Crystal  Space group  System  measured  Method  Remark  Result
rock-salt TiN  -  -  -  PBEsol  without LO-TO splitting  ω_max(Γ) 536 cm⁻¹
As2 Ga3 Sb1  I4̄m2  -  -  LDA  without LO-TO splitting  ω_max(Γ) 257 cm⁻¹
Ru1 Si2  Fm3̄m  -  -  WC  -  density of states within about 0.2 eV of the Fermi energy 0.751 states/eV per atom; mean Fermi velocity ⟨v_F⟩ 5.660 10⁵ m/s
Hg1 Se1 Sn1 Te1  -  2D sheet, +0.75% in-plane uniaxial strain perpendicular to the shortest lattice vector  -  PET-OMat-S (machine-learned potential)  -  strain energy 0.302 meV atom⁻¹; uniaxial membrane stress (negative in compression) 0.296 N/m
As1 In6 P5  Cm  -  -  PBEsol  -  m_e* 0.03 m_e
6H-CdI₂  P3̄m1  biaxial ε_∥ = -3%, (0001) plane  CdI2 (P63mc): smallest direct gap = 3.8 eV (at an unstated temperature, by optical reflectivity, on a single crystal)  LDA  -  calculated smallest direct gap 2.041 eV
Cd1 Mg2 O4 Zn1  P4/mmm  under biaxial strain of -1.5% in the (100) plane, other dimensions fixed  -  PBE  -  strain energy 5.738 meV atom⁻¹; average of the two in-plane principal stresses (tension taken as positive) -5.514 GPa
Bi1 Ce1 Pd1  F4̄3m  -  -  PBE  -  magnetic moment per atom 0.3 μB/atom
GaAlAsSb  Pmm2  on the lattice of GaAlPSb  -  PBEsol  -  shear modulus (VRH average) 34.88 GPa; polycrystalline Young's modulus (Hill) 91.07 GPa
Co6HfZr2Si6  C2/m  +0.8% biaxial strain in the (001) plane  -  r2SCAN  -  density of states within about 0.4 eV of the Fermi energy 0.513 states/eV per atom; strain energy 2.115 meV atom⁻¹; average of the two in-plane principal stresses (tension taken as positive) 3.211 GPa
Al2 Lu1 O6 Y1  P4/mmm  -  -  MACE-MPA-0 (machine-learned potential)  without LO-TO splitting  ω_max(Γ) 807 cm⁻¹
Al1 B2 Ga1 N4  Cm  +3% [001] uniaxial strain  -  PBEsol  -  mean atomic volume 8 Å³/atom
Hf1 S4 Sn1  Cmmm  -  -  PET-OMat-S (machine-learned potential)  -  mean atomic volume 23 Å³/atom
B8 Cr3 Hf6 Ta1  P6/mmm  -  -  PBE  -  length of lattice vector a 8.653 Å; c-axis length 3.344 Å
Au1 Si1 V6  Pm3̄  -  -  r2SCAN  -  density of states within about 0.2 eV of the Fermi energy 0.907 states/eV per atom; spin polarization ratio near the Fermi energy -3.88 %; maximum atom-resolved spin moment 0.440 Bohr magnetons
Al1 C1 Ti3  Pm3̄m  -  -  LDA  -  ΔE_f -0.7 eV/atom
Fe2AsI  P-6m2  -  -  PBEsol  doubtful  c-axis length 5.850 Å; average distance from the I site to its 6 nearest neighbors 2.813 Å
beta-K₂Hg₃Ge₂S₈  -  -3% [100] uniaxial strain  -  PBE  -  calculated smallest direct gap 2.114 eV
B2 CoFe  Pm-3m  -1% uniaxial strain along [110]  -  MEAM (force field)  -  strain energy 0.729 meV atom⁻¹; longitudinal stress in uniaxial tension (+) or compression (−) -1.963 GPa
K1 O4 Sr1 V1  Pnma  biaxial ε_∥ = +3%, (100) plane  -  PBEsol  doubtful  directionally averaged hole effective mass (harmonic mean) 2.671 m_e
Ge1 Si1 Ta1 Ti1  Pmmn  -  -  revPBE  -  density of states within about 0.2 eV of the Fermi energy 0.459 states/eV per atom
Mo1 Nb1  Pm3̄m  -  -  AM05  without LO-TO splitting  ω_max(Γ) 261 cm⁻¹
ScPb2TaO6  P4/mmm  -  -  optB86b-vdW  doubtful: it includes the strain energy of another functional's geometry  ΔE_f -2.6 eV/atom
As2 Ba1 Co1 Cu1  I4̄m2  under biaxial strain of -3% in the (001) plane, other dimensions fixed  -  PBE  -  density of states within about 0.2 eV of the Fermi energy 0.816 states/eV per atom; spin polarization ratio near the Fermi energy -18.84 %; maximum atom-resolved spin moment 0.622 Bohr magnetons; strain energy 18.79 meV atom⁻¹; average of the two in-plane principal stresses (tension taken as positive) -5.078 GPa
bronze-phase TiO₂  -  biaxial ε_∥ = -1.2%, (010) plane  unstrained TiO2 (anatase, I41/amd): electron mass = 1 m_e (smallest effective mass, slightly oxygen-deficient)  optB88-vdW  -  m_e* 2.12 m_e
Ni1 Pt1 Si2  Pmc2₁  under +4.5% shear between [100] and [010]  -  PBEsol  -  mean NN distance 2.310 Å; minimum first-shell distance around Si 2.280 Å; first-shell Si bond distance (max.) 2.811 Å
nickeline (NiAs)  P6₃/mmc  -  -  PET-OMAD-S (machine-learned potential)  -  lowest optical phonon frequency at Γ (imaginary shown as negative) 130.9 cm⁻¹
ordered Si₀.₇₅Sn₀.₂₅  P4̄m2  biaxial ε_∥ = +1.6%, (001) plane  -  PBE  -  strain energy 4.552 meV atom⁻¹; average of the two in-plane principal stresses (tension taken as positive) 1.925 GPa
Ru4RhCo3  Pmm2  +2% biaxial strain in the (001) plane  -  PBEsol  -  calculated energy band gap 0.0 eV
Ca2TiRuO6  Fm-3m  -  -  SevenNet-0 (machine-learned potential)  -  ΔE_f -2.4 eV/atom
beta-Ge₃N₄  -  biaxial ε_∥ = +2%, (0001) plane  unstrained Ge3N4 (phase not stated): density = 5.25 g/cm³ (300 K); unstrained Ge3N4 (β, P63/m): a = 8.032, c = 3.078 Å  PBEsol  -  length of lattice vector a 8.218 Å; c-axis length 3.059 Å; density 5.085 g cm⁻³; mean NN distance 1.851 Å; minimum first-shell distance around N 1.849 Å; first-shell N bond distance (max.) 1.875 Å
Al3 As4 Ga3 P2  P3m1  under +2.25% shear between [11̄00] and [0001]  -  optB88-vdW  -  directionally averaged hole effective mass (harmonic mean) 0.199 m_e